When Zr6TiGeO16 [C2, no. 5] is calculated with SevenNet-l3i5+D3(BJ) (machine-learned potential), the heat of formation is -3.15 eV per atom.

When SbGaSe2Te [Cm] is calculated with DFT (LDA) (remark: doubtful: it includes the strain energy of another functional's geometry), the heat of formation is -0.25 eV per atom.

We ran RPBE on a free-standing 2D crystal of ordered ZrSSe0.5Te0.5 (remark: doubtful: it includes the strain energy of another functional's geometry) and found that its heat of formation is -1.19 eV per atom.

When Hf5Al2C3 [R-3m, no. 166] is calculated with PET-OMAD-S (machine-learned potential), the heat of formation is -0.80 eV per atom.

Experimentally, WO3 (P21/c) has a formation enthalpy of -842.9 kJ/mol, or -2.184 eV/atom. We ran WC on alpha-WO3 [P4/ncc, no. 130] and found that its heat of formation is -2.24 eV per atom.

We ran optB88-vdW on V3Cr3Ga2 [Pmm2, no. 25] (remark: doubtful: it includes the strain energy of another functional's geometry) and found that its heat of formation is -0.11 eV per atom.

We ran DFT-PBE on MoSSe [P-6m2, no. 187] (remark: doubtful: it includes the strain energy of another functional's geometry) and found that its heat of formation is -0.75 eV per atom.

We ran DFT-PBE on ordered HgS0.5Te0.5 [R-3m, no. 166] (remark: doubtful: it includes the strain energy of another functional's geometry) and found that its heat of formation is 0.07 eV per atom.

We ran PET-OMat-S (machine-learned potential) on ordered In0.5Ga0.25Al0.25N [Cm, no. 8] and found that its heat of formation is -0.43 eV per atom.

When ordered Sn0.5Ge0.5SSe [P3m1, no. 156] is calculated with DFT (r2SCAN) (remark: doubtful: it includes the strain energy of another functional's geometry), the heat of formation is -0.27 eV per atom.

We ran DFT-PBE on Fe2NiB [Pnma, no. 62] and found that its heat of formation is -0.21 eV per atom.

When Sn2As2O7 [P21/c, no. 14] is calculated with DFT-PBEsol, the heat of formation is -1.27 eV per atom.

When CoPd [Imma, no. 74] is calculated with DFT-PBE, the heat of formation is 0.09 eV per atom.

When W3MoSe5Te3 [Pm] is calculated with PBE+D3(BJ), the heat of formation is -0.39 eV per atom.

We ran PBE+D3(BJ) on CdMgAsCl [P3m1, no. 156] and found that its heat of formation is -0.56 eV per atom.

When Ge2SbGaTe5 [P3m1] is calculated with DFT (LDA) (remark: doubtful: it includes the strain energy of another functional's geometry), the heat of formation is -0.10 eV per atom.

We ran DFT-PBE on In2ZnO4 [R3m, no. 160] and found that its heat of formation is -1.47 eV per atom.

We ran rev-vdW-DF2 on Li4NCl [P-6m2, no. 187] and found that its heat of formation is -0.73 eV per atom.

When ordered In0.5Al0.5As0.5P0.5 [P3m1, no. 156] is calculated with MACE-MPA-0 (machine-learned potential), the heat of formation is -0.38 eV per atom.

We ran DFT-PBE on WMoCuAl5 [P4/mmm, no. 123] and found that its heat of formation is -0.20 eV per atom.

In experiments on Ta2O5 (phase not stated), the formation enthalpy is -486 kcal/mol (298 K). When Ta2O5 [I4/mmm, no. 139] is calculated with DFT-PBE, the heat of formation is -2.86 eV per atom.

We ran DFT-PBE on ZrHf2IrSi4 [Pm, no. 6] (remark: doubtful: it includes the strain energy of another functional's geometry) and found that its heat of formation is -0.64 eV per atom.

In experiments on NaPb (I41/acd), the formation enthalpy is -45.9 kJ/mol (298 K). We ran optB88-vdW on NaPb [Pm-3m, no. 221] and found that its heat of formation is -0.18 eV per atom.

We ran DFT-PBEsol on ordered Cd0.25Mg0.75O [P3m1, no. 156] and found that its heat of formation is -2.26 eV per atom.

When Li2MgSiGe2 [R3m] is calculated with DFT-PBE, the heat of formation is -0.14 eV per atom.

We ran DFT-PBEsol on MoAg [P-6m2, no. 187] and found that its heat of formation is 0.49 eV per atom.

When GaInBN3 [P3m1, no. 156] is calculated with DFT-PBE (remark: doubtful: it includes the strain energy of another functional's geometry), the heat of formation is 0.03 eV per atom.

When LiCuH2 [R-3m] (started as C2/m) is calculated with DFT (LDA) (remark: doubtful: it includes the strain energy of another functional's geometry), the heat of formation is -0.17 eV per atom.

When Ti2Nb3WN6 [P3m1, no. 156] is calculated with DFT-PBEsol, the heat of formation is -1.25 eV per atom.

We ran DFT (LDA) on NaBiTi2O6 [P4mm, no. 99] and found that its heat of formation is -2.79 eV per atom.

When CeLaSb2Te2 [P4mm, no. 99] is calculated with PET-OMat-S (machine-learned potential), the heat of formation is -1.23 eV per atom.

When SiPb [P63/mmc] is calculated with DFT-PBEsol, the heat of formation is 0.53 eV per atom.